Simulation summary

## Na2TeI6 [P-31m, #162]
r2SCAN+rVV10 results
energy above competing phases: 8 meV/atom

## W4Mo2ReOs [Pmmm, #47]
the learned potential PET-MAD, at its own relaxed structure and not DFT's results
volume, as a learned potential alone relaxes it: 15.55 Å³ per atom
formation energy, as a learned potential alone relaxes it: 0.012 eV per atom
energy above rivals, as a learned potential alone relaxes it: 34 meV per atom

## ordered Sc0.5Al0.5N [R-3m, #166]
HSE06 hybrid DFT results
volume: 9.8 Å³ per atom

## FeCrCl4 [P21212, #18]
r2SCAN+U+rVV10 results
spin polarisation of a current along its best direction: 0.0 %
largest altermagnetic splitting: 0.00 eV
mean altermagnetic splitting: 0.000 eV
lead of the best altermagnetic order over the best other: -7.9 meV per magnetic atom

## LiNiSn [Cmcm, #63]
r2SCAN meta-GGA results
energy of formation: -0.25 eV per atom

## Cs2MnZnAs2 [Pccm, #49]
r2SCAN+rVV10 results
density: 5.32 g/cm³
energy above competing phases: 12 meV/atom
cohesive energy: 2.75 eV/atom

## BaFe5O7 [P1, #1]
r2SCAN+U results
density: 5.21 g/cm³
energy above competing phases: 59 meV/atom

## Ca3Al2Te2O12 [P1]
HSE06 hybrid DFT results
calculated band gap: 4.14 eV

## TiB4 [Immm, #71]
DFT (PBE) results
shear modulus: 189 GPa
Young's modulus: 442 GPa

## Dy2RhAg [Fm-3m, #225], compare: mixture
BEEF-vdW against the same mixture results
energy in BEEF-vdW above the mixture of its competing phases: 29 meV per atom

## HfMo5Si4 [Amm2, #38]
DFT (PBE) results
density: 8.52 g/cm³
energy above competing phases: 159 meV/atom
cohesive energy: 5.97 eV/atom
states at Fermi level: 0.69 per eV per atom

## Pb2ZnWO6 [R3, #146]
DD-r2SCANH with spin-orbit coupling results
excess of the least direct gap over the band gap by DD-r2SCANH: 0.32 eV

## delafossite CuAlO2 [R-3m, #166]
DFT (PBE) results
bulk modulus: 168 GPa
measured: bulk modulus = 200 GPa (high-pressure X-ray diffraction)

## Sr2HgF6 [I4/mmm, #139]
G0W0 from r2SCAN (with r2SCAN's spin-orbit coupling added) results
calculated least direct gap by G0W0 with spin-orbit coupling: 5.69 eV
calculated excess of the least direct gap over the band gap by G0W0 with spin-orbit coupling: 0.00 eV

## CoO(OH) [R3m]
r2SCAN+U+rVV10 results
density: 5.01 g/cm³
energy above competing phases: -26 meV/atom
measured: CoO(OH) (heterogenite, R-3m): density = 4.931 g/cm³ (calculated from X-ray cell)

## CuInAs2S6 [P31c, #159]
HSE06 hybrid DFT results
calculated band gap: 1.88 eV

## TlC8F [P3, #143]
HSE06 hybrid DFT results
calculated least direct gap: 0.21 eV

## CaTiN2 [Pmmn, #59]
DFT (PBE) results
density: 3.55 g/cm³
cohesive energy: 5.84 eV/atom

## ZnSbO2Cl [P21/m]
HSE06+D3 results
calculated least direct gap: 4.20 eV
density: 5.36 g/cm³
energy above competing phases: 7 meV/atom

## SrMg3TiN4 [Cm, #8]
r2SCAN meta-GGA results
volume: 13.4 Å³ per atom

## RbCr5Te6Se2 [C2/m, #12]
r2SCAN fit to orders results
magnon bandwidth by the fit to orders: 109 meV
Curie-Weiss temperature by the fit to orders: 397 K
spin-wave stiffness by the fit to orders: 138 meV Å²

## Cs2TlBiSb2 [Pmn21, #31]
r2SCAN+rVV10 results
energy of formation: -0.45 eV per atom

## Ta2OsAl [F-43m, #216], spin-paired calculation
r2SCAN meta-GGA results
energy of formation: -0.15 eV per atom

## Cs4Ag2Te3 [Fmm2, #42]
r2SCAN meta-GGA results
density: 4.03 g/cm³
cohesive energy: 2.59 eV/atom